Task: estimate the HSE06 result for SiTi₅ (Cmmm).
Answer: energy of formation -0.28 eV/atom

Task: estimate the r2SCAN result for Au2PdSn (R3m).
Answer: volume 20.1 Å³/atom

Task: estimate the r2SCAN result for infinite-layer CaCuO₂ (uniaxial [110] strain of +0.75%).
Answer: lattice constant a 3.844 Å, lattice constant c 3.161 Å, density 4.823 g/cm³, mean distance to the nearest neighbour 2.063 Å, shortest distance from O to its first shell of neighbours 1.922 Å and longest distance from O to its first shell of neighbours 1.922 Å
When unstrained CaCuO2 (tetragonal, P4/mmm) is measured, a = 3.85, c = 3.16 Å.

Task: estimate the r2SCAN result for AgAlGeS₃Se (P1).
Answer: energy of formation -0.67 eV/atom

Q: What does PET-OMAD-S (machine-learned potential) give for AlTaO4 (P2/c)?
A: The bulk modulus is 216 GPa.

Q: What does MACE-MPA-0 (machine-learned potential) give for AgAl₃Ni₂ (Cmmm)?
A: The energy of formation is -0.38 eV/atom.

Task: estimate the GAM result for Co2AlGe (P4/mmm).
Answer: energy of formation -0.44 eV/atom

Q: What does HSEsol give for AuCuZnZr (F4̄3m)?
A: The density of states within about 0.2 eV of the Fermi level is 0.251 states/eV per atom and the mean Fermi velocity is 6.474 10⁵ m/s.

Task: estimate the vdW-DF-C09 result for AsMgPt₅ (P4/mmm) (remark: without LO-TO splitting).
Answer: top optical phonon 300 cm-1

Task: estimate the r²SCAN+D4 result for Rh2O3(II)-type In₂O₃ (uniaxial strain ∥ [010]: +1.5%, transverse dimensions constant).
Answer: lowest optical phonon at the zone centre (negative if imaginary) 96.79 cm⁻¹, mean electronic relative permittivity 4.722 and long-wavelength refractive index (mean over directions) 2.173
In experiments on unstrained In2O3 (Ia-3), the electronic permittivity is 4.08 (single crystal) and the refractive index is 1.95 (at 1250 nm).

Q: What does MACE-MPA-0 (machine-learned potential) give for Cd₂Mg₃O₆Zn (P1)?
A: The energy of formation is -2.01 eV/atom.

Task: estimate the r2SCAN result for AsLa₂P₄Sc₃ (Imm2) (+2.4% (010) biaxial strain, out-of-plane dimension fixed).
Answer: mean distance to the nearest neighbour 2.822 Å, shortest distance from As to its first shell of neighbours 2.771 Å and longest distance from As to its first shell of neighbours 3.051 Å

Q: What does MACE-MPA-0+D3(BJ) (machine-learned potential) give for monoclinic O₄WZn (uniaxial [010] strain of +2%)?
A: The lowest optical phonon at the zone centre (negative if imaginary) is 98.47 cm⁻¹.

Q: What does HSE06+D3(BJ) give for Nb₂PdS₄Se₂ (C2/m) (uniaxial strain ∥ [010]: +1%, transverse dimensions constant)?
A: The density of states within about 0.2 eV of the Fermi level is 0.139 states/eV per atom, the energy relative to the unstrained cell is 0.984 meV/atom and the uniaxial stress, positive in tension is 1.609 GPa.

Q: What does LDA give for Pb₃S₄Sn (Amm2)?
A: The volume is 23.7 Å³/atom.

Q: What does HSE06 give for Al₄AsP₂Sb (R3m)?
A: The computed smallest direct gap is 1.414 eV.

Q: What does PBEsol give for α-B (R3̄m) (at 7.5 gigapascals)?
A: The volume is 6.9 Å³/atom.
As measured, B (R-3m) at ambient pressure has a volume of 7.32 Å³/atom (diffraction).

Task: estimate the PET-OMat-S (machine-learned potential) result for ScHf4Ti (Amm2) (+1.2% biaxial strain in the (100) plane).
Answer: energy relative to the unstrained cell 4.013 meV/atom and mean in-plane stress, positive in tension 2.409 GPa

Task: estimate the WC result for CuMgZr₂ (P4mm).
Answer: density of states within about 0.2 eV of the Fermi level 0.691 states/eV per atom and mean Fermi velocity 3.516 10⁵ m/s

Q: What does LDA give for Cs2SiH6 (Fm-3m)?
A: The volume is 15.3 Å³/atom.

Q: What does HSE06 give for Ag2SnSe2Te (Cmc21)?
A: The hole mass (harmonic mean over directions) is 0.224 m_e.

Task: estimate the DD-r²SCANH result for K2InBiCl6 (R3) (+1.12% shear strain between [11-20] and [0001]).
Answer: computed band gap 4.16 eV

Q: What does r²SCAN+D4 give for antifluorite CMg₂ (remark: without LO-TO splitting)?
A: The top optical phonon is 420 cm-1.

Task: estimate the rMGGAC result for Rb2H2SSe (Pm).
Answer: hole mass (harmonic mean over directions) 1.213 m_e

Q: What does SevenNet-l3i5 (machine-learned potential) give for In₅Sn (C2/m)?
A: The bulk modulus is 37 GPa.

Q: What does r2SCAN give for LaAuZnGa2 (I-4m2)?
A: The energy of formation is -0.67 eV/atom.

Task: estimate the LDA result for Zn2SnSiAs2P2 (P1) (remark: doubtful: it includes the strain energy of another functional's geometry).
Answer: energy of formation -0.19 eV/atom

Task: estimate the EAM (force field) result for Au₃Cu (I4/mmm) (biaxially strained by +1.2% in the (100) plane).
Answer: lowest optical phonon at the zone centre (negative if imaginary) 86.59 cm⁻¹

Q: What does LDA give for TaZr₂ (I4/mmm)?
A: The density of states within about 0.2 eV of the Fermi level is 1.588 states/eV per atom.

Task: estimate the PET-MAD-S 1.6 (machine-learned potential) result for MgP₂Sr₂ (Cmc2₁) (remark: without LO-TO splitting).
Answer: top optical phonon 326 cm-1

Q: What does HISS+SOC give for ScSe₂Y (P4/mmm)?
A: The computed band gap is 0.00 eV.

Q: What does PBEsol give for CuNbRu (P6₃/mmc)?
A: The density of states within about 0.2 eV of the Fermi level is 0.700 states/eV per atom, the shear modulus (Hill average) is 69.32 GPa, the Young's modulus (Hill average) is 189.6 GPa, the elastic constant C11 is 360.4 GPa, the elastic constant C12 is 251.1 GPa and the elastic constant C13 is 109.6 GPa.